DFT results

gallium-II (#220) | GGA-PBE | unit cell dimension a 6.093 angstrom | volumetric mass density 6.143 g/cm^3 | mean nearest-neighbour (NN) spacing 2.850 angstrom | smallest separation between any gallium atom and another atom 2.850 angstrom; vs experiment: Ga (alpha (A11), Cmce): density = 5.91 g/cm³
orthorhombic AlIn₂As₂Sb (#44) | r²SCAN | unit cell dimension a 4.312 angstrom | lattice parameter b 4.343 angstrom | unit cell dimension c 18.36 angstrom | volumetric mass density 5.101 g/cm^3 | mean nearest-neighbour (NN) spacing 2.606 angstrom
CaCu5-type LaCo5 (P6/mmm), -1% uniaxial strain along [1-100] | GGA-PBEsol | unit cell dimension a 4.897 angstrom | unit cell dimension c 3.933 angstrom | volumetric mass density 8.746 g/cm^3 | mean nearest-neighbour (NN) spacing 2.487 angstrom | min. Co–1NN distance 2.404 angstrom | maximum first-shell bond length around cobalt 2.477 angstrom; vs experiment: unstrained LaCo5 (CaCu5 type, P6/mmm): a = 5.105, c = 3.996 Å, density = 8 g/cm³
BaSrTi2O6 (Amm2), +0.5% biaxial strain in the (010) plane | GGA-PBEsol | unit cell dimension a 7.885 angstrom | lattice parameter b 5.574 angstrom | unit cell dimension c 5.629 angstrom | volumetric mass density 5.593 g/cm^3 | mean nearest-neighbour (NN) spacing 2.064 angstrom | min. Ti–1NN distance 1.876 angstrom
trigonal Al₃NSb₂ (#156), -1.2% (0001) biaxial strain | GGA-PBE | unit cell dimension a 3.926 angstrom | unit cell dimension c 10.15 angstrom | volumetric mass density 4.149 g/cm^3 | mean nearest-neighbour (NN) spacing 2.301 angstrom | min. N–1NN distance 1.873 angstrom | maximum first-shell bond length around nitrogen 1.873 angstrom
HfTa2Ge6 (C222), -3% biaxial strain in the (100) plane | r²SCAN | unit cell dimension a 5.084 angstrom | lattice parameter b 8.381 angstrom | unit cell dimension c 6.627 angstrom | volumetric mass density 11.48 g/cm^3 | mean nearest-neighbour (NN) spacing 2.611 angstrom | min. Hf–1NN distance 2.669 angstrom
tetragonal WTiTe₈ (#89), -1.2% (001) biaxial strain | GGA-PBEsol | unit cell dimension a 6.350 angstrom | unit cell dimension c 6.785 angstrom | volumetric mass density 7.602 g/cm^3 | mean nearest-neighbour (NN) spacing 2.811 angstrom | min. W–1NN distance 2.807 angstrom | maximum first-shell bond length around tungsten 2.807 angstrom
tetragonal InLiCs₂Cl₆ (#123), uniaxial strain ∥ [110]: +3.6% | GGA-PBEsol | unit cell dimension a 5.210 angstrom | unit cell dimension c 10.47 angstrom | volumetric mass density 3.510 g/cm^3 | mean nearest-neighbour (NN) spacing 2.708 angstrom | min. Cs–1NN distance 3.432 angstrom | maximum first-shell bond length around cesium 3.432 angstrom
La2FeAlO6 (R-3), -0.5% biaxial strain in the (0001) plane | GGA-PBEsol | unit cell dimension a 5.336 angstrom | unit cell dimension c 13.04 angstrom | volumetric mass density 7.071 g/cm^3 | mean nearest-neighbour (NN) spacing 2.003 angstrom | min. La–1NN distance 2.468 angstrom | maximum first-shell bond length around lanthanum 2.468 angstrom
hexagonal lanthanum(III) bromide | GGA-PBEsol | unit cell dimension a 7.921 angstrom | unit cell dimension c 4.450 angstrom | volumetric mass density 5.201 g/cm^3 | mean nearest-neighbour (NN) spacing 3.063 angstrom | min. Br–1NN distance 3.063 angstrom | maximum first-shell bond length around bromine 3.133 angstrom; vs experiment: a = 7.97, c = 4.51 Å (Y(OH)3 type), density = 5.07 g/cm³
trigonal MoNbSe₃Te (#156), +0.8% (0001) biaxial strain | PBE+D3(BJ) | unit cell dimension a 3.420 angstrom | unit cell dimension c 12.90 angstrom | volumetric mass density 7.034 g/cm^3 | mean nearest-neighbour (NN) spacing 2.600 angstrom | min. Te–1NN distance 2.781 angstrom | maximum first-shell bond length around tellurium 2.781 angstrom
cubic Laves phase Cu₂Mg, at 10 GPa | GGA-PBEsol | unit cell dimension a 6.760 angstrom | volumetric mass density 6.511 g/cm^3 | mean nearest-neighbour (NN) spacing 2.527 angstrom | min. Cu–1NN distance 2.390 angstrom | maximum first-shell bond length around copper 2.390 angstrom | relative volume change -7.651 %; vs experiment: Cu2Mg (C15 Cu2Mg type, Fd-3m) at ambient pressure: a = 7.027 Å; Cu2Mg (Fd-3m) at ambient pressure: density = 5.76 g/cm³ (single crystal, 298 K)
LaSbFe2O6 (R32) | GGA-PBEsol | unit cell dimension a 5.432 angstrom | unit cell dimension c 12.96 angstrom | volumetric mass density 7.043 g/cm^3 | mean nearest-neighbour (NN) spacing 2.017 angstrom
V4Ir7Si6 (Im-3m) | GGA-PBE | unit cell dimension a 7.871 angstrom
MnP-type NiSi (Pnma), -1% uniaxial strain along [010] | GGA-PBEsol | unit cell dimension a 5.160 angstrom | lattice parameter b 3.282 angstrom | unit cell dimension c 5.573 angstrom | volumetric mass density 6.107 g/cm^3 | mean nearest-neighbour (NN) spacing 2.266 angstrom | min. Ni–1NN distance 2.266 angstrom; vs experiment: NiSi (orthorhombic Pnma): a = 5.178, b = 3.331 Å (Pnma setting, powder XRD, on the paper's own axes); unstrained NiSi (B31 (MnP type), Pnma): density = 5.86 g/cm³
trigonal cesium antimony chloride (#150), at 2 GPa | GGA-PBEsol | unit cell dimension a 7.212 angstrom | unit cell dimension c 8.970 angstrom | volumetric mass density 3.951 g/cm^3 | mean nearest-neighbour (NN) spacing 2.779 angstrom | min. Cl–1NN distance 2.498 angstrom | maximum first-shell bond length around chlorine 2.715 angstrom; vs experiment: Cs3Sb2Cl9 (P321) at ambient pressure: a = 7.633, c = 9.345 Å (diffraction)